Calculated properties

Within HSE, cubic BAs (F-43m, No. 216) (remark: without LO-TO splitting) is found to have a highest optical phonon frequency at Γ of 718 1/cm. Measurements on it find a highest zone-centre phonon of 698 cm⁻¹ (zinc blende, single crystal, 294 K, Raman spectroscopy).

Within vdW-DF3-opt2, hexagonal close-packed Mg (remark: without LO-TO splitting) is found to have a highest optical phonon frequency at Γ of 244 1/cm. As measured, it has a highest zone-centre phonon of 7.23 THz (hcp, 290 K, Γ3+ mode, from force-constant fit to measured phonon data).

Within optB86b-vdW, chalcopyrite CuFeS2 (remark: without LO-TO splitting) is found to have a highest optical phonon frequency at Γ of 371 1/cm.

Cr2O3 (R-3c, No. 167) was studied in AM05 (remark: without LO-TO splitting), where its highest optical phonon frequency at Γ equals 633 1/cm.

Mg2Si (Fm-3m) was studied in r2SCANh (remark: without LO-TO splitting), where its highest optical phonon frequency at Γ equals 286 1/cm. In the lab, it shows a highest zone-centre phonon of 266.9 cm⁻¹ (300 K, infrared-active TO mode).

HgTe (F-43m) was studied in PET-OMat, harmonic, on a structure that the potential relaxed and DFT didn't (remark: without LO-TO splitting), where its highest optical phonon frequency at Γ equals 102 1/cm. In experiments on HgTe (zinc blende, F-43m), the highest zone-centre phonon is 116 cm⁻¹ (film, 1.5 K, resonant Raman scattering).

ZnCo2O4 (Fd-3m) was studied in GGA-PBEsol (remark: without LO-TO splitting), where its highest optical phonon frequency at Γ equals 698 1/cm. In the lab, ZnCo2O4 (spinel, Fd-3m) shows a highest zone-centre phonon of 686.31 cm⁻¹ (A1g, Raman-active modes only, cation-disordered electrodeposited film).

KLuW2O8 (C2/c) was studied in optB86b-vdW (remark: without LO-TO splitting), where its highest optical phonon frequency at Γ equals 915 1/cm.

Within r2SCAN-L, cubic BaF2 (remark: without LO-TO splitting) is found to have a highest optical phonon frequency at Γ of 241 1/cm. In the lab, it shows a highest zone-centre phonon of 240.9 cm⁻¹ (fluorite, single crystal, 300 K, Raman spectroscopy).

Within GGA-PBEsol, CrBr3 (R-3, No. 148) (remark: without LO-TO splitting) is found to have a highest optical phonon frequency at Γ of 302 1/cm. In the lab, it shows a highest zone-centre phonon of 278 cm⁻¹ (rhombohedral BiI3 type, single crystal, Raman spectroscopy).

LiNiPO4 (Pnma, No. 62) was studied in HSEsol (remark: without LO-TO splitting), where its highest optical phonon frequency at Γ equals 1173 1/cm.

Within rev-vdW-DF2, scheelite-type BaWO4 (remark: without LO-TO splitting) is found to have a highest optical phonon frequency at Γ of 912 1/cm. Measurements on it find a highest zone-centre phonon of 925 cm⁻¹ (spontaneous Raman).

rock-salt BaO (Fm-3m, No. 225) was studied in HSEsol (remark: without LO-TO splitting), where its highest optical phonon frequency at Γ equals 106 1/cm. Measurements on it find a highest zone-centre phonon of 146 cm⁻¹ (infrared TO mode).

zinc-blende InSb was studied in GGA-PBEsol (remark: without LO-TO splitting), where its highest optical phonon frequency at Γ equals 173 1/cm. As measured, it has a highest zone-centre phonon of 180 cm⁻¹ (zinc blende, Raman spectroscopy).

cubic SrF2 was studied in PET-MAD, harmonic, on a structure that the potential relaxed and DFT didn't (remark: without LO-TO splitting), where its highest optical phonon frequency at Γ equals 285 1/cm. Measurements on it find a highest zone-centre phonon of 383 cm⁻¹ (fluorite, 300 K).

hcp Zn (P63/mmc) was studied in DFT-LDA (remark: without LO-TO splitting), where its highest optical phonon frequency at Γ equals 170 1/cm. Measurements on it find a highest zone-centre phonon of 4.57 THz (hcp, 80 K, Γ3+ mode).

Within r2SCAN+D3, rock-salt NaBr (remark: without LO-TO splitting) is found to have a highest optical phonon frequency at Γ of 150 1/cm. In experiments on NaBr (Fm-3m), the highest zone-centre phonon is 135 cm⁻¹ (film, far-infrared transmission).

K3GdF6 (P2_1/c, No. 14) was studied in r2SCAN+D3 (remark: without LO-TO splitting), where its highest optical phonon frequency at Γ equals 464 1/cm.

Within r2SCAN+D4, rutile MgF2 (P42/mnm) (remark: without LO-TO splitting) is found to have a highest optical phonon frequency at Γ of 522 1/cm. Experimentally, it has a highest zone-centre phonon of 515 cm⁻¹ (polarized Raman scattering at room temperature).

NiWO4 (P2/c, No. 13) was studied in PBE+U (remark: without LO-TO splitting), where its highest optical phonon frequency at Γ equals 861 1/cm. As measured, NiWO4 (P2/c) has a highest zone-centre phonon of 890 cm⁻¹ (wolframite, monoclinic P2/c, powder, Raman spectroscopy).

Within r2SCAN+D3, Ta2AlC MAX phase (remark: without LO-TO splitting) is found to have a highest optical phonon frequency at Γ of 675 1/cm.

Within AM05, T′-Nd2CuO4 (I4/mmm, No. 139) (remark: without LO-TO splitting) is found to have a highest optical phonon frequency at Γ of 507 1/cm. In experiments on it, the highest zone-centre phonon is 511 cm⁻¹ (tetragonal T' structure, single crystal, infrared reflectivity).

Within rev-vdW-DF2, 1T-ZrSe2 (P-3m1, No. 164) (remark: without LO-TO splitting) is found to have a highest optical phonon frequency at Γ of 243 1/cm.

Within rev-vdW-DF2, rock-salt SnTe (Fm-3m, No. 225) (remark: negative for an imaginary frequency, though too near zero to be told from a real one; without LO-TO splitting) is found to have a highest optical phonon frequency at Γ of -14 1/cm. In experiments on SnTe (Fm-3m), the zone-centre TO phonon is 3.2 meV (rock salt, 4 K).

Ca12Al14O33 (I-4) was studied in r2SCAN+D3 (remark: without LO-TO splitting), where its highest optical phonon frequency at Γ equals 942 1/cm.

Within r2SCAN-L, Be (P6_3/mmc, No. 194) (remark: without LO-TO splitting) is found to have a highest optical phonon frequency at Γ of 709 1/cm.

Within optB86b-vdW, InTe (Fm-3m, No. 225) (remark: without LO-TO splitting) is found to have a highest optical phonon frequency at Γ of 87 1/cm.

Within LAK, c-Si (remark: without LO-TO splitting) is found to have a highest optical phonon frequency at Γ of 524 1/cm. When it is measured, the highest zone-centre phonon is 520 cm⁻¹ (diamond cubic, single crystal, micro-Raman).

Within HSEsol, bromargyrite (AgBr) (remark: without LO-TO splitting) is found to have a highest optical phonon frequency at Γ of 82 1/cm. In experiments on it, the highest zone-centre phonon is 85 cm⁻¹ (25 K, far-infrared reflection).

Within PBEsol, harmonic, on the crystal relaxed again in that, YAG (Y3Al5O12) (Ia-3d, No. 230) (remark: without LO-TO splitting) is found to have a highest optical phonon frequency at Γ of 847 1/cm. In the lab, Y3Al5O12 (Ia-3d) shows a highest zone-centre phonon of 857 cm⁻¹ (garnet, powder, 300 K, Raman spectroscopy).

Within AM05, alpha-Na3PS4 (remark: without LO-TO splitting) is found to have a highest optical phonon frequency at Γ of 553 1/cm. Experimentally, it has a highest zone-centre phonon of 570 cm⁻¹ (powder, 100 K, Raman).

spinel CdCr2O4 (Fd-3m, No. 227) was studied in GGA-PBEsol (remark: without LO-TO splitting), where its highest optical phonon frequency at Γ equals 663 1/cm. Experiment gives it a highest zone-centre phonon of 647 cm⁻¹ (cubic spinel, single crystal, 290 K, Raman scattering).